DFT results

nickel ruthenium germanide Ni2RuGe in Fm-3m by PET-OMat-S (machine-learned potential) -> cell volume per atom 12.5 Å³ per atom
K2SeBr6 in Fm-3m, -0.5% uniaxial strain along [110] by DFT-PBE -> cell volume per atom 33.9 Å³ per atom [experiment: unstrained K2SeBr6 (Fm-3m): volume = 30.91 Å³/atom (diffraction)]
ordered RuGe0.25Si0.75 in R3, -4.5% biaxial strain in the (0001) plane by PET-OMat-S (machine-learned potential) -> cell volume per atom 12.9 Å³ per atom
Cd3S2Se in P3m1, at 3 GPa by vdW-DF -> cell volume per atom 26.8 Å³ per atom
Cu2CdGeSe4 in I-42m by DFT (LDA) -> cell volume per atom 22.6 Å³ per atom
HfZrO4 in P-4m2, at 5 GPa by SevenNet-0 (machine-learned potential) -> cell volume per atom 11.1 Å³ per atom
alphaII-VPO5 by PET-OMat-S+D3(BJ) (machine-learned potential) -> cell volume per atom 11.4 Å³ per atom [experiment: VPO5 (Pnma): volume = 11.87 Å³/atom (diffraction)]
Ga2Al2N2AsP in P2, +0.5% biaxial strain in the (001) plane by DFT-r2SCAN -> cell volume per atom 15.7 Å³ per atom
AlBN2 in P3m1, at 4 GPa by DFT-PBE -> cell volume per atom 8.2 Å³ per atom
magnesium titanium oxide MgTiO3 in R-3c, at 6 GPa by MACE-MPA-0 (machine-learned potential) -> cell volume per atom 10.2 Å³ per atom [experiment: MgTiO3 (R-3) at ambient pressure: volume = 10.25 Å³/atom (diffraction)]
Ga4N3As in Amm2, at 1.5 GPa by DFT-r2SCAN -> cell volume per atom 13.8 Å³ per atom
niobium tungsten molybdenum sulfide NbWMo2S8 in P-6m2, at 0.5 GPa by PBE+D3(BJ) -> cell volume per atom 17.4 Å³ per atom
InGaN2 in P3m1, +3% biaxial strain in the (11-20) plane by PET-OMAD-S (machine-learned potential) -> cell volume per atom 14.0 Å³ per atom
wurtzite AlP in P63mc, -3.6% biaxial strain in the (11-20) plane by DFT-r2SCAN -> cell volume per atom 19.6 Å³ per atom
intermetallic TiTaCo3Al3 in Pmm2, at 1.5 GPa by EAM (force field) (remark: doubtful: it relaxed to a cell whose proportions differ from the given one's by over 8%) -> cell volume per atom 14.4 Å³ per atom
Ge7Si5 in P3m1 by Tersoff (force field) -> cell volume per atom 21.5 Å³ per atom
NbMoS2Se2 in P3m1 by PBE+D3(BJ) -> cell volume per atom 19.1 Å³ per atom
nickel oxide Ni4O5 in Cmcm by LDA+U (remark: doubtful) -> cell volume per atom 8.8 Å³ per atom
4H-Cu in P63/mmc, +1.5% uniaxial strain along [11-20] by DFT-PBEsol -> cell volume per atom 11.4 Å³ per atom [experiment: unstrained Cu (Fm-3m): volume = 11.81 Å³/atom (diffraction)]
ordered In1.5Ga0.5O3 in R32, +2.25% biaxial strain in the (10-10) plane by DFT-PBEsol -> cell volume per atom 12.3 Å³ per atom
TiRu3O8 in P2/m, -1% biaxial strain in the (001) plane by GFN1-xTB (tight binding) -> cell volume per atom 10.1 Å³ per atom
ordered InP0.125As0.875 in Pm by GFN1-xTB (tight binding) -> cell volume per atom 27.9 Å³ per atom
intermetallic SrCo2 in Fd-3m by DFT-PBEsol -> cell volume per atom 16.4 Å³ per atom
hafnium niobium nitride HfNbN2 in P4/mmm by DFT-PBEsol -> cell volume per atom 11.0 Å³ per atom